formula	symmetry	system	functional	remark	result	expt.
Sc3VRu4	R-3m	+1.5% biaxial strain in the (0001) plane	DFT-PBEsol	-	atomic volume 15.4 Å³/atom	-
CuSiO<sub>3</sub>	R-3	-	DFT-PBEsol	-	ρ<sub>calc</sub> 5.218 g/cm^3; mean nearest-neighbour (NN) spacing 1.816 Å; unit-cell parameter a 4.733 Å; c-axis length 13.74 Å; Cu-site bond length averaged over the 3 nearest neighbours 2.000 Å	-
Ag<sub>2</sub>CdSnSe<sub>3</sub>Te	Cm	-	DFT-PBEsol	-	bulk modulus 50 GPa	-
AuAgZn<sub>2</sub>In<sub>2</sub>	P3m1	-	DFT-PBEsol	-	density of states within about 0.2 eV of the Fermi energy 0.323 states/eV per atom	-
Nb4Ru4CN3	Pmm2	-	HSEsol	-	density of states within about 0.4 eV of the Fermi energy 0.356 states/eV per atom	-
ordered W<sub>0.5</sub>Mo<sub>0.5</sub>O<sub>3</sub>	P4/mmm	P = 2.5 GPa	DFT-r2SCAN	-	atomic volume 13.6 Å³/atom	-
B<sub>5</sub>PAs<sub>3</sub>Sb	R3m	+0.5% (0001) biaxial strain	TASK	-	effective mass of electrons 0.30 m_e	-
C<sub>2</sub>H<sub>3</sub>AuClN	P2<sub>1</sub>/m	-	SevenNet-l3i5+D3(BJ) (machine-learned potential)	-	atomic volume 13.5 Å³/atom	-
HBr phase III	Cmc21	+1.2% biaxial strain in the (001) plane	r²SCAN+D3(BJ)	doubtful	unit-cell parameter a 6.274 Å; c-axis length 5.357 Å	HBr (Cmc21): a = 6.12, b = 5.44, c = 5.614 Å (diffraction, on the paper's own axes)
C<sub>12</sub>H<sub>12</sub>Br<sub>2</sub>Cl<sub>2</sub>CuN<sub>2</sub>	P-1	+3% (001) biaxial strain	DFT (LDA)	-	calculated band gap 0.52 eV	-
TiPtPb	F-43m	-	DFT-r2SCAN	-	unit-cell parameter a 6.298 Å; ρ<sub>calc</sub> 11.97 g/cm^3; mean nearest-neighbour (NN) spacing 2.727 Å	-
ZrCu<sub>4</sub>Zn	F-43m	-	DFT-r2SCAN	-	atomic volume 13.6 Å³/atom	-
Lu<sub>2</sub>S<sub>3</sub>	R-3m	-	MS2	-	lowest photon energy hν with α ≥ 10 μm⁻¹ 3.240 eV; reflectance R at λ = 589 nm 20.30 %; optical constant n at 589 nm 2.640; extinction coefficient κ (λ = 589 nm) 0.000; optical constant n at 193 nm 2.179; extinction coefficient κ (λ = 193 nm) 1.579	-
AgTaO3	Pm-3m	on the lattice of KTaO3	DFT-PBEsol	-	orientationally averaged effective hole mass (harmonic average) 1.635 m_e; polycrystalline shear modulus in the Voigt-Reuss-Hill approximation 87.33 GPa; E<sub>VRH</sub> 228.2 GPa; single-crystal elastic constant C11 405.5 GPa; single-crystal elastic constant C12 92.70 GPa	-
Zr2CrAu	P4/mmm	-	DFT-r2SCAN	-	bulk modulus 145 GPa	-
CaZn<sub>3</sub>O<sub>4</sub>	P1	P1 ordered phase, 42% dissimilar pairs	DFT-PBEsol	-	ρ<sub>calc</sub> 4.776 g/cm^3; mean nearest-neighbour (NN) spacing 1.995 Å; unit-cell parameter a 3.373 Å; unit cell dimension b 5.768 Å; c-axis length 6.293 Å	-
ZrIrNiSn	R3m	-	vdW-DF-cx	-	density of states within about 0.2 eV of the Fermi energy 0.772 states/eV per atom; average Fermi velocity 3.023 10⁵ m/s	-
Ge5SSe3Te	R3m	R3m order with 7% unlike pairs	SevenNet-l3i5 (machine-learned potential)	-	atomic volume 24.5 Å³/atom	-
BeZn<sub>5</sub>Te<sub>6</sub>	P3m1	-	DFT-r2SCAN	-	calculated band gap 1.99 eV	-
K3AsP2	C2/c	-	LMBJ	doubtful	orientationally averaged effective hole mass (harmonic average) 3.138 m_e	-
Sc<sub>4</sub>IrCoPt<sub>2</sub>	R-3m	-	MACE-MPA-0 (machine-learned potential)	without LO-TO splitting	highest optical phonon frequency at Γ 249 1/cm	-
Sn<sub>6</sub>H<sub>16</sub>O<sub>4</sub>P<sub>2</sub>	P-1	-	rVV10	-	effective mass of electrons 0.52 m_e	-
Co<sub>2</sub>MnAl<sub>4</sub>	I4mm	-	DFT-r2SCAN	not the ground state; doubtful	ρ<sub>calc</sub> 5.281 g/cm^3; mean nearest-neighbour (NN) spacing 2.463 Å; unit-cell parameter a 2.707 Å; c-axis length 24.09 Å; Mn-site bond length averaged over the 12 nearest neighbours 2.538 Å	-
SrHg<sub>2</sub>InBi	C2/m	+2% (010) biaxial strain	HSEsol	-	density of states within about 0.2 eV of the Fermi energy 0.174 states/eV per atom	-